Computed values

compound; symmetry; system; functional; remark; result; experimental value
Sc2ZrNi4Si4; Immm; -; AM05; -; density of states within about 0.4 eV of the Fermi energy 0.528 states/eV per atom; -
iron monoxide (FeO); Fm-3m; -; SevenNet-l3i5 (machine-learned potential); -; cell volume per atom 10.2 Å³ per atom; volume = 10.12 Å³/atom (298 K, diffraction)
Zr2SSe3; Pmn2_1; sheet, 2-layer stack; HSE06+D3; -; theoretical Eg^dir 1.258 eV; -
Pt7Cu; Fm-3m; Pb_Cu, 1/4 substitution; MACE-MPA-0 (machine-learned potential); -; ΔE_sub 0.44 eV; -
SrLaAg10; Pmmm; Zn_Ag (site 2 of 5), 1/20 substitution; GGA-PBEsol; -; density of states within about 0.4 eV of the Fermi energy 0.500 states/eV per atom; -
nevskite (bismuth monoselenide); P-3m1; Cd_Bi (site 2 of 3), 1/18 substitution; MACE-MPA-0+D3(BJ) (machine-learned potential); -; ΔE_sub -0.12 eV; -
Bi2O2Te; I4/mmm; Nb substituting for Bi, 1 in 10; GGA-PBEsol; -; "a-axis lattice constant 3.948 angstrom; cell length c 12.49 angstrom; mean distance between the dopant and its 4 nearest neighbours 1.992 angstrom; relative variation of the volume per atom -2.019 %"; -
La2NiSb; Pnma; (010) facet, film 9.0 angstroms in thickness; r²SCAN; -; E_vac − EF 3.05 eV; -
Ca2LaGa6; P6/mmm; (10-10) facet, film 12.7 angstroms in thickness; HSEsol; doubtful: it includes the strain energy of another functional's geometry; surface energy γ 1.34 J/m^2; -
Zr10Ga3Sb3; P-62m; neutral V_Ga, supercell of 32 atoms; r²SCAN; -; density of states within about 0.4 eV of the Fermi energy 0.677 states/eV per atom; -
V4Cr3Ru; Pmmm; -; r²SCAN; -; cell volume per atom 12.5 Å³ per atom; -
Sn2PtS4Se2; Cm; sheet, 2-layer stack; rev-vdW-DF2; -; hole effective mass (harmonic mean over directions) 0.406 m₀; -